First-principles data

Crystal, Space group, Method, Formation enthalpy [eV/atom], experiment
rhombohedral K4CdAs2, R-3m, r2SCAN, -0.56, -
tetragonal Pt3Al, P4/mbm, r2SCAN, -0.74, formation enthalpy = -280 kJ/mol (quoted from the de Boer 1988 and Pretorius 1991 compilations)
trigonal GeSi11C12, P31m, r2SCAN+rVV10, -0.27, -
Tl2HgCdInTa3O14, C2/c, r2SCAN+rVV10, -2.09, -
tetragonal Ba2MoO4, I4/mmm, r2SCAN, -2.71, -
trigonal Ag3O, P-31m, r2SCAN, -0.13, -
trigonal Ca2Ta4C5, P-3m1, r2SCAN, -0.47, -
LiMnScWO6, R3, r2SCAN, -2.65, -